Simulation summary

Formula & Space group & Case & Theory & Result & experiment \\
\hline
BaCaHf$_2$O$_6$ & P4/mmm, no. 123 & on the lattice of BaSrHf2O6 & HSE06@PBE & computed minimum direct energy gap 5.716 eV & - \\
AlN & - & +1.5% shear strain between [0001] and [1-100] & DFT-PBEsol & computed minimum direct energy gap 4.100 eV & unstrained AlN (adamantine, P63mc): band gap = 6.2 eV (300 K) \\
CsYO$_2$ & P6$_3$/mmc, no. 194 & - & DFT-PBEsol & lattice constant a 3.501 angstrom; lattice parameter c 13.49 angstrom; volumetric mass density 5.886 g/cm^3; mean NN distance 2.489 angstrom; minimum first-shell distance around Cs 3.030 angstrom; d$_{max}$ from Cs to its first coordination shell 3.030 angstrom & - \\
GeSb$_2$Te$_4$ & R$\bar{3}$m, no. 166 & -2.25% uniaxial strain along [1-100] & DFT-PBEsol & lattice parameter c 39.11 angstrom; volumetric mass density 6.835 g/cm^3; mean NN distance 2.957 angstrom; minimum first-shell distance around Te 2.919 angstrom; d$_{max}$ from Te to its first coordination shell 3.244 angstrom; ⟨ε$_⊥$⟩ 0.814 % & unstrained GeSb2Te4 (21-layer polytype, R-3m): a = 4.252, c = 41.13 Å (powder, X-ray diffraction); unstrained GeSb2Te4 (stable, layered, R-3m): density = 6.467 g/cm³ (calculated from lattice parameters) \\